[MACE-MPA-0 (machine-learned potential)] CdHg2Te3 in P3m1: volume = 37.0 Å³/atom
[PBE] SnSi4C5 in P3m1, -2.4% biaxial strain in the (0001) plane: strain normal to the (0001) plane = 0.584 %
[r²SCAN] cubic double perovskite Sr2MnWO6: formation energy = -2.79 eV/atom
[PBEsol] SnSe, atomically thin sheet, under an in-plane biaxial strain of +1%: energy relative to the unstrained cell = 1.969 meV/atom, mean in-plane stress, positive in tension = 0.699 N/m
[MS2] InAlPAs in Pmm2, +2% uniaxial strain along [100], other dimensions held: theoretical band gap = 1.53 eV
[PBEsol] Pb3S2Se in Immm, under uniaxial strain of -0.75% in the [100] direction: longest distance from Pb to its first shell of neighbours = 3.036 Å, mean transverse strain = 0.243 %
[PBEsol] K5CuSb2 in R-3m, +2.4% (0001) biaxial strain, out-of-plane dimension fixed (remark: doubtful): static dielectric constant = 16.7
[PET-MAD-S 1.6 (machine-learned potential)] C15 HfNi2 in Fd-3m: lowest optical phonon at the zone centre (negative if imaginary) = 96.40 cm⁻¹
[LDA] AlIn2N3 in P-6m2 (remark: doubtful: it includes the strain energy of another functional's geometry): formation energy = -0.13 eV/atom
[PBE] SiSn in P-3m1: elastic Debye temperature = 235.8 K
[PBEsol] Nb3W3C4 in P4mm, pressurized to 2.5 GPa: volume = 11.9 Å³/atom
[r²SCAN] BaSrTi2O6 in P4/mmm (remark: doubtful: it includes the strain energy of another functional's geometry): energy relative to the Amm2 order = 5.504 meV/atom
[rSCAN] stishovite (SiO2) in P42/mnm: theoretical band gap = 6.48 eV [experiment: optical gap 8.75 eV (single crystal, 290 K, optical absorption threshold)]
[PBEsol] VPtSi in F-43m: elastic constant C12 = 168.2 GPa, elastic constant C44 = 73.36 GPa, largest spin moment on one atom = 1.004 μB
[MACE-MPA-0 (machine-learned potential)] B1 HfN, +2.25% (001) biaxial strain, out-of-plane dimension fixed: energy relative to the unstrained cell = 22.48 meV/atom, mean in-plane stress, positive in tension = 12.83 GPa
[PBE+U] AgFeInF6 in P321: lattice constant a = 9.619 Å, lattice constant c = 5.033 Å
[LDA] MnFePtPd5 in Pmmm, lattice fixed to that of MnFePtNi5: magnetic moment = 0.98 μB/atom
[LDA] ZrSiO4 in F-43m: volume = 22.9 Å³/atom [experiment: ZrSiO4 (I41/amd): volume 10.93 Å³/atom (diffraction)]
[HSE06@PBE] Sr2NCl in R-3m, -4.5% biaxial strain in the (0001) plane, other dimensions held: theoretical band gap = 2.95 eV
[PET-OMAD-S (machine-learned potential)] rocksalt SnS in Fm-3m (remark: without LO-TO splitting): highest zone-center phonon = 40 cm-1
[LDA] Pt4S3Se5 in P3m1, -2.4% (0001) biaxial strain: density of states within about 0.4 eV of the Fermi level = 0.222 states/eV per atom
[LDA+U] Cd2ZnTe3 in I-4m2: shear modulus (Hill average) = 17.91 GPa, Young's modulus (Hill average) = 47.87 GPa, elastic constant C11 = 76.82 GPa, elastic constant C12 = 27.76 GPa, elastic constant C13 = 41.58 GPa
[rigid-ion Morse (force field)] ZrTiO4 in Cmmm, under +3% shear between [100] and [010]: energy relative to the unstrained cell = 2.154 meV/atom, shear stress = 1.982 GPa
[PET-OMat-S (machine-learned potential)] PbSiS3 in R3c, under uniaxial strain of +2% in the [0001] direction: volume = 29.1 Å³/atom
[PBE+U] Ca2MnNbO6 in P21/c: magnetic moment = 0.40 μB/atom
[PBEsol] HfTiC2 in R-3m: density of states within about 0.2 eV of the Fermi level = 0.149 states/eV per atom, Drude plasma energy (mean over directions) = 3.586 eV, Drude plasma energy (in the basal plane) = 3.534 eV, Drude plasma energy (along c) = 3.687 eV, resistivity times mean free path, ρλ (mean over directions) = 24.61 10⁻¹⁶ Ω m², resistivity times mean free path, ρλ (in the basal plane) = 26.02 10⁻¹⁶ Ω m²
[MACE-MPA-0 (machine-learned potential)] MnCoF4 in Cmm2, -0.8% uniaxial strain along [010]: energy relative to the unstrained cell = 0.357 meV/atom, uniaxial stress, positive in tension = -1.073 GPa
[PBE] CaMg14Nb in P-6m2, +0.8% (0001) biaxial strain: density of states within about 0.4 eV of the Fermi level = 0.614 states/eV per atom
[PW91] Sc4Ru2InAl in Pmmm: formation energy = -0.60 eV/atom
[PBE] Li2IrFeO4 in R-3m, pressurized to 1.5 GPa: theoretical band gap = 0.00 eV
[WC] Hf2MoTiO8 in Pmm2: magnetic moment = 0.16 μB/atom
[PBEsol] Ga5P2As3 in R3m: theoretical band gap = 0.81 eV [experiment: GaAs0.6P0.4 (alloy, F-43m): band gap 1.91 eV (300 K)]